Within HSE06, ordered PbS0.2Se0.8 (R3m) (in the Hg5SSe4 lattice) is found to have a calculated energy band gap of 0.48 eV.
Within PBEsol, Zr3C2N (P-3m1) is found to have a lowest optical phonon frequency at Γ (imaginary shown as negative) of 143.7 1/cm, a phonon-limited in-plane resistivity ρ_ab at 300 K of 10.27 micro-ohm cm, a 300 K lattice-scattering resistivity along c of 15.88 micro-ohm cm, a λ_e-ph of 0.303 and an electronic MFP λ_e (T = 300 K) of 13.98 nm.
Within r2SCAN, Al5N2P3 (R3m) (ε_[11-20] = -1.6%, uniaxial) is found to have a c of 44.41 Å, a ρ of 2.654 g cm⁻³, a mean NN distance of 2.080 Å, a shortest bond length from N to its first coordination sphere of 1.893 Å, a longest N–neighbour distance in the first coordination sphere of 2.143 Å and an average Poisson strain of 0.394 %.
Within CHGNet 0.3.0+D3(BJ) (machine-learned potential), niobium(III) nitride (I41md) (+2.4% biaxial strain parallel to (001)) is found to have an energy difference ΔE with respect to the unstrained lattice of 14.60 meV atom⁻¹ and an average in-plane normal stress (+ tensile, − compressive) of 9.835 GPa.
Within PBEsol, GaIn2Te3 (P-3m1) (+2% biaxial strain parallel to (0001)) is found to have a mean atomic volume of 28.0 Å^3/atom.
Within PBEsol, AlInMn (P42/mmc) (remark: not the ground state) is found to have a ρ of 6.070 g cm⁻³, a mean NN distance of 2.604 Å, a lattice parameter a of 4.423 Å, a c of 5.502 Å and an average of the 6 shortest interatomic distances from the In site of 2.653 Å.
Within r2SCAN, M-type lutetium orthotantalate (-1.6% biaxial strain parallel to (001)) is found to have a mean atomic volume of 11.6 Å^3/atom. As measured, unstrained LuTaO4 (P2/c) has a volume of 11.92 Å³/atom (diffraction).
Ba2CuO3 (Immm) was studied in HSE06, where its mean atomic volume equals 17.0 Å^3/atom.
Within HSE06, AuPd4Sn (C2/m) (ε_[001] = -0.75%, uniaxial) is found to have a mean atomic volume of 16.0 Å^3/atom.
Within r2SCAN, CGaMn3 (Pm-3m) is found to have a total magnetic moment per atom of 1.94 μ_B/atom. Measurements on it find a saturation moment per atom of 0.6622 μB (powder, in a saturating field, 4.2 K, high-field magnetisation).
Within PBEsol, ordered In0.2Ga0.6Al0.2P (Imm2) is found to have a mean atomic volume of 21.2 Å^3/atom.
zircon-type LuPO4 (I41/amd) (+3% uniaxial strain along [001], other dimensions held) was studied in sX-LDA, where its calculated energy band gap equals 7.40 eV. When unstrained LuPO4 (I41/amd) is measured, the optical gap is 8.6 eV (host exciton creation energy).
Nb3Ru (Fm-3m) was studied in PBEsol, where its compression modulus equals 225 GPa.
Within OFR2, InNb3 (Pm-3n) is found to have a density of states within about 0.4 eV of the Fermi energy of 1.312 states/eV per atom.
N5Ta3TiV (P3m1) was studied in PBEsol, where its stiffness matrix element C33 equals 844.3 GPa, its stiffness matrix element C44 equals 210.5 GPa, its Poisson's ratio from the Hill-averaged bulk and shear moduli equals 0.218, its polycrystalline P-wave velocity equals 7.405 km s⁻¹, its polycrystalline shear wave velocity equals 4.447 km s⁻¹ and its Debye temperature Θ_D from the average sound velocity equals 679.8 K.
Within MS-B86bl, CaNi4P2Si (P4/mmm) is found to have a mean atomic volume of 13.5 Å^3/atom.
GeO2 (C2/m) was studied in r2SCAN, where its lowest optical phonon frequency at Γ (imaginary shown as negative) equals 146.7 1/cm, its mean κ_lat (T = 300 K) equals 31.78 W/m-K and its orientation-averaged phonon thermal conductivity at 300 K for isotopically pure material equals 33.01 W/m-K. Measurements on GeO2 (P42/mnm) find a thermal conductivity of 52.9 W/(m K) (film, 1100 nm, along c, 300 K, time-domain thermoreflectance).
Within HSE06, WPt (Pmma) is found to have a mean atomic volume of 15.1 Å^3/atom.
Within mBEEF, Ag2CdLa (R-3m) is found to have a formation energy of -0.33 eV per atom.
Within PBEsol, As2PSc6Se3 (C2/m) (ε_[100] = +2.4%, uniaxial) is found to have a mean atomic volume of 19.6 Å^3/atom.
Within r2SCAN, Mg2SnSiN4 (I-42m) (at 2 GPa) is found to have a lowest optical phonon frequency at Γ (imaginary shown as negative) of 211.4 1/cm, a relative permittivity ε_r (electronic contribution, averaged over directions) of 4.905, an orientationally averaged refractive index in the long-wavelength limit of 2.215 and an extraordinary minus ordinary refractive index of -0.172.
Within r2SCAN, Hf2Na2O5 (C2/m) (ε_[100] = -0.75%, uniaxial) is found to have a lowest optical phonon frequency at Γ (imaginary shown as negative) of 26.05 1/cm, a relative permittivity ε_r (electronic contribution, averaged over directions) of 2.920 and an orientationally averaged refractive index in the long-wavelength limit of 1.709.
Within r²SCAN-L, Ga2NbTi (P4/mmm) is found to have a density of states within about 0.2 eV of the Fermi energy of 0.481 states/eV per atom and an average Fermi velocity of 5.124 10⁵ m/s.
Al2B4Hf3 (R32) was studied in r2SCAN, where its mean atomic volume equals 12.4 Å^3/atom.